DFT-PBEsol run on orthorhombic Ga₄SnSiO₁₀ in Amm2 finished: theoretical density = 5.531 g/cm^3, mean distance to the closest neighbouring atom = 1.870 Å, a-axis length = 9.842 Å, b lattice parameter = 3.637 Å, c-axis lattice parameter = 9.825 Å, d_avg (Ga site to first-shell neighbours) = 1.970 Å
AM05 run on ThAu in Cmcm, on the lattice of ThRh finished: density of states within about 0.2 eV of the Fermi energy = 0.899 states/eV per atom, mean magnitude of the group velocity on the Fermi surface = 4.080 10⁵ m/s
DFT-PBEsol run on tetragonal Ca₄P₂O in I4/mmm, sheared by +3.38% between the [001] and [110] axes finished: energy difference ΔE with respect to the unstrained lattice = 3.093 meV per atom, shear stress τ = 1.383 GPa
DFT-PBEsol run on monoclinic magnesium cadmium zinc oxide (MgCd₂ZnO₄) in Cm finished: atomic volume = 14.0 A^3/atom
DFT-PBE run on cubic calcium hydride (CaH₂) in Fm3̄m (remark: doubtful: it includes the strain energy of another functional's geometry) finished: energy difference ΔE with respect to the Pnma phase = 23.13 meV per atom
DFT (LDA) run on trigonal lithium titanium selenide (LiTi₃Se₆) in P3̄m1 finished: density of states within about 0.2 eV of the Fermi energy = 0.429 states/eV per atom
DFT-PBEsol run on trigonal tin silicide (SnSi₃) in P3m1 finished: density of states within about 0.4 eV of the Fermi energy = 0.174 states/eV per atom
MACE-MPA-0 (machine-learned potential) run on cubic potassium antimonide (KSb₂) in Fd3̄m finished: bulk elastic modulus = 35 GPa
DFT (LDA) run on monoclinic magnesium cadmium zinc oxide (Mg₂CdZn₃O₆) in Cm, uniaxial strain ∥ [001]: -2.25% finished: calculated bandgap = 1.14 eV
HSE06@PBE run on tetragonal In₂AlP₂Sb in I4̄m2, -0.75% isotropic strain within the (001) plane finished: calculated bandgap = 0.89 eV
DFT (LDA) run on tetragonal lithium copper indium selenide (LiCuIn₂Se₄) in I4̄, -3.6% isotropic strain within the (001) plane finished: atomic volume = 23.6 A^3/atom
MEAM (force field) run on monoclinic intermetallic MnFeCo₂Ni₄ in C2/m finished: bulk elastic modulus = 195 GPa
DFT-PBEsol run on CrPAs in C2/m, +3% shear strain between [010] and [001] finished: density of states within about 0.2 eV of the Fermi energy = 0.260 states/eV per atom, energy difference ΔE with respect to the unstrained lattice = 3.394 meV per atom, shear stress τ = 2.699 GPa
TPSS run on VTaC2 in R-3m, +2.25% uniaxial strain along [0001], other dimensions held finished: density of states within about 0.2 eV of the Fermi energy = 0.419 states/eV per atom, mean magnitude of the group velocity on the Fermi surface = 4.836 10⁵ m/s, energy difference ΔE with respect to the unstrained lattice = 8.152 meV per atom, longitudinal stress in uniaxial tension (+) or compression (−) = 12.10 GPa
DFT (LDA) run on Ge2Si in P-3m1 finished: atomic volume = 21.0 A^3/atom
DFT-PBEsol run on orthorhombic aluminum tantalum niobium oxide (Al₂TaNbO₈) in Pnc2, +1.5% isotropic strain within the (100) plane finished: electron effective mass = 1.03 m_0
DFT (LDA) run on hexagonal aluminum indium gallium oxide (Al₂InGaO₆) in P6̄m2 finished: atomic volume = 10.7 A^3/atom
DFT (LDA) run on cubic Tl₂SeBr₆ in Fm3̄m, cell parameters taken from K₂SeBr₆ finished: calculated bandgap = 1.49 eV
DFT-PBE run on α-TeVO₄ in P2₁/c, uniaxial strain ∥ [100]: +3% finished: a-axis length = 5.276 Å, b lattice parameter = 4.981 Å, c-axis lattice parameter = 12.72 Å, theoretical density = 5.038 g/cm^3, mean distance to the closest neighbouring atom = 1.862 Å, minimum distance from V to its nearest neighbors = 1.713 Å [observed: TeVO4 (monoclinic beta, P21/c): a = 4.381, b = 13.509, c = 5.442 Å (300 K, synchrotron powder XRD, on the paper's own axes)]
PBE+U run on orthorhombic rubidium vanadium gallium oxide (Rb₂V₂Ga₂O₇) in Imm2 finished: formation energy from the elements = -2.09 eV/atom
MACE-MPA-0 (machine-learned potential) run on Ir2N in Fm-3m (remark: doubtful: the cell is unstable against strain in DFT) finished: bulk elastic modulus = 345 GPa
DFT (LDA) run on CsPbCl3 in I4/mcm finished: atomic volume = 32.2 A^3/atom [observed: CsPbCl3 (Pm-3m): volume 35.22 Å³/atom (diffraction)]
PET-MAD-S 1.6+D3(BJ) (machine-learned potential) run on Ga4AlAsPSb3 in Cm, -1.5% uniaxial strain along [001] finished: atomic volume = 25.1 A^3/atom
PET-OMat-S+D3(BJ) (machine-learned potential) run on Bi2Sb2S3Se3 in R3m finished: atomic volume = 26.1 A^3/atom
PBE+D3(BJ) run on orthorhombic SnZrGe₂Se₈ in Pmm2, under an applied pressure of 8 GPa finished: density of states within about 0.4 eV of the Fermi energy = 0.415 states/eV per atom
PBE0@PBE run on Zn₂NCl, nanosheet finished: calculated direct gap Eg,dir = 2.415 eV
HSE06@PBE run on ZrPtS₂Se₂, nanosheet, uniaxial strain εyy = +0.75%, y in-plane and ⊥ shortest lattice vector finished: calculated direct gap Eg,dir = 1.583 eV
PET-OMAD-S (machine-learned potential) run on defect chalcopyrite CdIn₂Se₄, +2.4% isotropic strain within the (100) plane finished: energy difference ΔE with respect to the unstrained lattice = 3.597 meV per atom, average in-plane stress (σxx + σyy)/2 (tensile > 0) = 0.814 GPa
GLLB-SC run on NaSbO3 in R-3, on the lattice of NaBiO3 finished: calculated bandgap = 4.28 eV [observed: unstrained NaSbO3 (ilmenite, R-3): band gap 3.6 eV]
DFT-PBEsol run on tetragonal barium calcium niobium oxide (BaCaNb₂O₆) in P4/mmm, uniaxially strained by +2.25% along [100], zero transverse strain finished: mean distance to the closest neighbouring atom = 2.178 Å, minimum distance from Ca to its nearest neighbors = 2.784 Å, maximum first-shell Ca–neighbour separation r_max = 2.881 Å
DFT-PBEsol run on monoclinic Li₂ZnGeO₄ in C2/m finished: atomic volume = 8.9 A^3/atom
PBE+D3(BJ) run on monoclinic niobium platinum selenide (NbPt₂Se₆) in C2/m finished: atomic volume = 21.2 A^3/atom